1. Zr2N2O (Pnma), (001) surface, 4.2 Å film: PBEsol electron affinity 3.34 eV
2. PbSi5C6 (Cm): LDA mean atomic volume 11.0 Å^3/atom
3. Li3Ga2AlSO5 (P1): PBE0@PBE calculated E_gap 5.25 eV
4. Mg₂SnSiN₄ (I4̄, no. 82), (100) facet, film 4.7 angstroms in thickness: PET-MAD-S 1.6+D3(BJ) (machine-learned potential) surface energy σ 1.93 J m-2
5. Co (Fm-3m): PW91 electronic DOS in a window of about ±0.2 eV centered on the Fermi energy 1.115 states/eV per atom, mean magnitude of the group velocity on the Fermi surface 3.855 10⁵ m/s, spin polarization ratio near the Fermi energy -73.75 %, largest local magnetic moment (spin contribution) 1.626 μB; vs experiment: Co (cubic close-packed (fcc), nanocrystalline, Fm-3m): ordered moment 1.8 μB (film, 21.6 nm, for Co, 300 K, SQUID magnetometry)
6. In₂AlAs₂Sb (P3m1, no. 156), Sn(Sb) defect, (0001) biaxial strain ε_∥ = -1.6% (ordered-cell indexing), 1 of 4 sublattice sites: PBEsol lattice parameter a 4.240 Å, c-axis lattice parameter 10.77 Å, average distance from the dopant site to its 4 nearest neighbors 2.742 Å, change in average atomic volume 0.683 %
7. SnS2, Cl substituting for S in a sheet, 1 in 24: r²SCAN vacuum work function 5.17 eV
8. InGaSb₂ (P3m1, no. 156), Pb(Ga) defect (site 1 of 3), 11.1% Pb doping: PBEsol lattice parameter a 4.511 Å, c-axis lattice parameter 21.95 Å, average distance from the dopant site to its 4 nearest neighbors 2.952 Å, change in average atomic volume 1.942 %
9. cubic perovskite SrHfO₃, V(Hf)⁰ defect, 40-atom simulation cell, with respect to the elemental phases: PBE formation energy 16.29 eV
10. Zn₂SSe (C2, no. 5): PBEsol mean atomic volume 20.8 Å^3/atom
11. K₄Br₃Cl (Pm3̄m, no. 221), S(Br) defect, 1-in-12 replacement: PBE lattice parameter a 6.609 Å, average distance from the dopant site to its 6 nearest neighbors 3.288 Å, change in average atomic volume -0.144 %
12. InGaSSe (R3m), sheet, 1 layer: PET-MAD-S 1.6+D3(BJ) (machine-learned potential) formation energy -0.63 eV atom⁻¹
13. orthorhombic Ni₂Si, (100) facet, film 5.0 angstroms in thickness: MACE-MPA-0 (machine-learned potential) surface energy σ 1.84 J m-2
14. α-quartz SiO₂ (P3₁21, no. 152), Ge(Si) defect, 1-in-9 replacement: LDA calculated widest DOS gap near the Fermi level E_F 4.945 eV, calculated HOMO-LUMO gap 4.945 eV; vs experiment: undoped SiO2 (quartz, P3121): band gap 9.0 eV (approximate)
15. K₅Sr₂As₃ (I4/mmm, no. 139): PBE+D3(BJ) calculated E_gap 0.36 eV
16. GeSi₉ (Cm, no. 8), V(Si)⁰ defect (site 1 of 9), 30-site supercell, μ_Ge at the Ge-rich limit: SevenNet-0 (machine-learned potential) formation energy 1.36 eV
17. YLuAl₂O₆ (R32, no. 155): PBEsol CBM effective mass 1.45 m_0
18. monoclinic CuF₂ (P2₁/c, no. 14), (001) facet, film 11.7 angstroms in thickness: PET-MAD-S 1.6 (machine-learned potential) surface energy σ 0.83 J m-2
19. Cd₂MgZnTe₄ (I4̄, no. 82): PBE lattice parameter a 6.514 Å, c-axis lattice parameter 12.86 Å
20. MnSe2, (001) film, about 9 Å thick, with Te for the outermost Se: r²SCAN electronic DOS in a window of about ±0.2 eV centered on the Fermi energy 0.346 states/eV per atom, spin polarization ratio near the Fermi energy 33.89 %, largest local magnetic moment (spin contribution) 3.763 μB
21. PbCl₂, isolated sheet: PBEsol valence band maximum below the vacuum level 7.43 eV
22. MgGeN₂ (P3m1, no. 156): RPBE calculated widest DOS gap near the Fermi level E_F 0.292 eV, calculated HOMO-LUMO gap 0.292 eV; vs experiment: MgGeN2 (Pna21): band gap 4.28 eV (film, optical transmittance)
23. Ba2HfTaO6 (P4/mmm): PBE electronic DOS in a window of about ±0.4 eV centered on the Fermi energy 0.195 states/eV per atom
24. Al₃InP₂As₂ (Fmm2, no. 42): PBEsol formation energy -0.42 eV atom⁻¹
25. 1T-PtSe2 (P-3m1), sheet, 2 layers: rev-vdW-DF2 calculated E_gap 0.22 eV; vs experiment: PtSe2 (1T, P-3m1): band gap 1.79 eV (monolayer, scanning tunneling spectroscopy)
26. PtAl3 (Pm-3m): PET-OMat-S (machine-learned potential) mean atomic volume 15.1 Å^3/atom
27. MgPb (Pmma, no. 51), (100) facet, film 10.7 angstroms in thickness: PBEsol average nearest-neighbor distance 3.141 Å, slab thickness d between the centres of the outermost atoms 7.857 Å, minimum interatomic distance 3.120 Å
28. AlB5O (C2/m): r²SCAN density 2.663 g/cm^3, average nearest-neighbor distance 1.646 Å, lattice parameter a 8.920 Å, length of lattice vector b 5.629 Å, c-axis lattice parameter 5.427 Å, ∠(a, c) of the conventional cell 117.4 deg
29. Hf3Ti2N5 (R-3m), neutral Hf vacancy (site 2 of 2), 40-atom cell, from the pure elements: PET-MAD-S 1.6 (machine-learned potential) formation energy 2.65 eV
30. CaSb₂ (P2₁/m, no. 11), (010) facet, film 6.4 angstroms in thickness: WC (remark: doubtful) electronic DOS in a window of about ±0.2 eV centered on the Fermi energy 0.805 states/eV per atom
31. orthorhombic PtSi (Pnma), (010) surface, 3.6 Å film: r²SCAN electronic DOS in a window of about ±0.2 eV centered on the Fermi energy 0.575 states/eV per atom
32. Ge-IV, (110) facet, d_slab = 9.8 Å, hydrogen termination: PET-OMat-S (machine-learned potential) surface energy γ relative to the bulk crystal and gas-phase H₂ 0.339 J m-2